| Crystal | Space group | System | Method | Remark | Result | experimental value |
|---|---|---|---|---|---|---|
| tetragonal intermetallic NiAuAgIn | No. 119 | under 6 GPa | DFT-PBEsol | - | density of states within about 0.4 eV of the Fermi level 0.431 states/eV per atom | - |
| NiPd3 | Cmmm | - | DFT-r2SCAN | - | net magnetic moment 0.5 μB per atom | - |
| triclinic C24H22N2O4 | No. 2 | - | GLLB-SC | - | hole mass (harmonic mean over directions) 3.199 m_e | - |
| rhombohedral beryllium zinc sulfide Be2Zn3S5 | No. 160 | - | PET-MAD-S 1.6+D3(BJ) (machine-learned potential) | - | bulk modulus 85 GPa | - |
| orthorhombic intermetallic YbNiIn2 | No. 63 | under uniaxial strain of -2% in the [010] direction | DFT-r2SCAN | - | longest distance from In to its first shell of neighbours 3.375 Å; mean transverse strain 0.544 % | - |
| C14H8Fe2N6O4S4 | P-1 | at 4 GPa | rVV10 | - | net magnetic moment 0.1 μB per atom | - |
| monoclinic BaGe3Te4 | No. 6 | - | DFT-r2SCAN | - | onset of strong absorption (10 per μm) 1.416 eV; reflectance at 589 nm 42.02 %; refractive index at 589 nm 4.030; extinction coefficient at 589 nm 1.582; refractive index at 193 nm 1.113; extinction coefficient at 193 nm 1.918 | - |
| monoclinic C6H10O6 | No. 5 | under 4 GPa | r2SCAN+D3(BJ) | - | mean electron effective mass 5.88 electron masses | - |
| AuGaSTe | Cc | - | DFT-HSE06 | - | mean electron effective mass 0.34 electron masses | - |
| monoclinic intermetallic Ni6PtPd | No. 8 | - | DFT-HSE06 | - | density of states within about 0.4 eV of the Fermi level 0.283 states/eV per atom; spin polarisation near the Fermi level -33.57 %; largest spin moment on one atom 1.181 μB | - |
| β-InSe | - | - | rev-vdW-DF2 | - | lowest optical phonon at the zone centre (negative if imaginary) 10.81 cm⁻¹ | - |
| tetragonal intermetallic Ag12NiIn3 | No. 123 | - | SevenNet-l3i5 (machine-learned potential) | without LO-TO splitting | highest zone-center phonon frequency 170 cm⁻¹ | - |
| monoclinic C4H8N2OS | No. 14 | - | rVV10 | without LO-TO splitting | highest zone-center phonon frequency 3393 cm⁻¹ | - |
| trigonal Er2CF2 | No. 164 | - | SevenNet-0 (machine-learned potential) | doubtful: it relaxed to a cell whose proportions differ from the given one's by over 8% | elastic constant C44 47.63 GPa; Poisson's ratio (Hill average) 0.278; longitudinal speed of sound in a polycrystal 4.192 km/s; transverse speed of sound in a polycrystal 2.323 km/s; elastic Debye temperature 307.3 K | - |
| monoclinic titanium platinum nickel silicide TiPtNi2Si4 | No. 6 | under uniaxial strain of -3% in the [001] direction | DFT-r2SCAN | - | density of states within about 0.2 eV of the Fermi level 0.505 states/eV per atom; energy relative to the unstrained cell 5.286 meV/atom; uniaxial stress, positive in tension -3.928 GPa | - |
| 1T-HfS2 | - | under uniaxial strain of +2% in the [0001] direction | r2SCAN+D3(BJ) | - | volume 23 Å³ per atom | - |
| rhombohedral intermetallic ThPb | No. 166 | - | DFT-r2SCAN | - | volume 30 Å³ per atom | ThPb (I41/amd): volume = 29.15 Å³/atom (diffraction) |
| cubic scandium nickel antimonide ScNiSb | No. 216 | constrained to the LuNiSb lattice | SevenNet-0 (machine-learned potential) | - | bulk modulus 76 GPa | - |
| tetragonal intermetallic Nb5WCr4 | No. 123 | - | DFT-r2SCAN | - | bulk modulus 219 GPa | - |
| Mg2SnSiN4 | I-42m | -0.5% uniaxial strain along [001] | DFT-HSE06 | - | lattice constant a 4.505 Å; lattice constant c 9.432 Å; density 4.362 g/cm³; mean distance to the nearest neighbour 1.876 Å; shortest distance from N to its first shell of neighbours 1.762 Å; longest distance from N to its first shell of neighbours 1.762 Å | - |
| rhombohedral rubidium cadmium arsenide Rb4CdAs2 | No. 166 | - | DFT-r2SCAN | - | volume 43 Å³ per atom | - |
| Ag3CuSn2 | Amm2 | - | DFT-PBEsol | - | density of states within about 0.2 eV of the Fermi level 0.289 states/eV per atom | - |
| In2Si2O7 | C2/m | -1.6% uniaxial strain along [001] | HSE06+BSE | - | refractive index at 589 nm with excitons 1.892 | - |
| tetragonal iridium nickel indium carbide Ir2Ni4In2C | No. 123 | - | DFT-r2SCAN | - | density of states within about 0.2 eV of the Fermi level 0.380 states/eV per atom | - |
| tetragonal zirconium silver germanide ZrAgGe | No. 129 | - | N12 | - | reflectance at 589 nm 47.24 %; refractive index at 589 nm 3.533; extinction coefficient at 589 nm 2.497; refractive index at 193 nm 1.537; extinction coefficient at 193 nm 2.389 | - |
| monoclinic intermetallic AgCuZn4 | No. 12 | - | DFT-r2SCAN | - | density of states within about 0.2 eV of the Fermi level 0.199 states/eV per atom | - |
| monoclinic magnesium mercury zinc sulfide Mg2HgZnS4 | No. 8 | +3% (010) biaxial strain | PBEsol+D3(BJ) | - | energy relative to the unstrained cell 11.57 meV/atom; mean in-plane stress, positive in tension 2.897 GPa | - |
| tetragonal Ga2Ni2PtIrTi2 | No. 115 | - | PET-OMat-S (machine-learned potential) | without LO-TO splitting | highest zone-center phonon frequency 289 cm⁻¹ | - |
| TaRu5Si4 | P4/mmm | - | DFT-PBEsol | - | volume 13 Å³ per atom | - |
| β-MoSi2 | - | under uniaxial strain of -1% in the [11-20] direction | DFT-HSE06 | - | computed band gap 0.5 eV | - |
| cubic Au6BBi2 | No. 225 | constrained to the Pd6BBi2 lattice | HSE12s | - | computed band gap 0.0 eV | - |
| orthorhombic PtSiGe | No. 74 | - | MACE-MPA-0 (machine-learned potential) | - | bulk modulus 139 GPa | - |